Simulation summary

| Compound | Symmetry | System | Functional | Remark | Result | experiment |
|---|---|---|---|---|---|---|
| TaWCo4 | F-43m | no spin | PBEsol | - | electronic DOS in a window of about ±0.2 eV centered on the Fermi energy 1.720 states/eV per atom | - |
| spinel trigermanium tetranitride | - | -1.5% strain applied along the [001] axis | PBEsol | - | crystal density 6.522 g cm⁻³; mean nearest-neighbour distance 1.922 Å; minimum first-shell coordination distance d$_{min}$ of N 1.900 Å; maximum distance from N to its first-shell neighbors 2.000 Å; mean transverse normal strain 0.468 % | unstrained Ge3N4 (γ, spinel, Fd-3m): density 6.57 g/cm³ |
| TiNbAl6 | Cmmm | - | PBEsol+SOC | - | electronic DOS in a window of about ±0.2 eV centered on the Fermi energy 0.317 states/eV per atom | - |
| SnSiO4 | P-6m2 | - | r²SCAN+D3(BJ) | - | cell volume per atom 22.1 Å³/atom | - |
| K$_{2}$PbSiTe$_{4}$ | C2/m, #12 | -1.5% (001) biaxial strain | PBE | - | maximum distance from Te to its first-shell neighbors 2.816 Å; strain along the (001) plane normal 0.985 % | - |
| hafnium(IV) carbide | Fm$\bar{3}$m, #225 | same cell size and shape as TaC | PBE+SOC | - | electronic DOS in a window of about ±0.2 eV centered on the Fermi energy 0.119 states/eV per atom; G$_{H}$ 235.0 GPa; Hill-averaged Young's modulus 578.8 GPa; single-crystal elastic constant C11 780.4 GPa; single-crystal elastic constant C12 148.3 GPa; single-crystal elastic constant C44 192.5 GPa | unstrained HfC (B1 NaCl, Fm-3m): C12 114 GPa (298 K); unstrained HfC (Fm-3m): Young's modulus 428 GPa (nanoindentation), C11 500 GPa, C44 180 GPa; unstrained HfC (NaCl type, Fm-3m): shear modulus 182 GPa (298 K, sample density 11.94 g/cm3, not fully dense) |
| AlC$_{2}$GaW$_{4}$ | P$\bar{6}$m2, #187 | - | PBE | - | electronic DOS in a window of about ±0.2 eV centered on the Fermi energy 0.577 states/eV per atom | - |
| HfS3 | P21/m | +3% biaxial strain in the (001) plane | PBE+D3(BJ) | - | maximum distance from S to its first-shell neighbors 2.742 Å; strain along the (001) plane normal -1.736 % | - |
| BIn$_{3}$P$_{2}$Sb$_{2}$ | Cmm2, #35 | pressure: 3 GPa | PBEsol | doubtful | electronic DOS in a window of about ±0.2 eV centered on the Fermi energy 0.090 states/eV per atom | - |
| HfMoO5 | Pm | -1.5% uniaxial strain along [100] | PBE | - | maximum distance from O to its first-shell neighbors 2.153 Å; mean transverse normal strain 0.431 % | - |
| trigonal In4Te2SeS | P3m1 | - | PET-OMat-S+D3(BJ) (machine-learned potential) | - | G$_{H}$ 12.91 GPa; Hill-averaged Young's modulus 33.51 GPa; single-crystal elastic constant C11 56.37 GPa; single-crystal elastic constant C12 21.26 GPa; single-crystal elastic constant C13 14.42 GPa; single-crystal elastic constant C33 40.71 GPa | - |
| α-selenium(I) bromide | - | pressure: 4 GPa | rev-vdW-DF2 | - | direction-averaged hole mass m$_{h}$ (harmonic mean) 0.384 m_0 | - |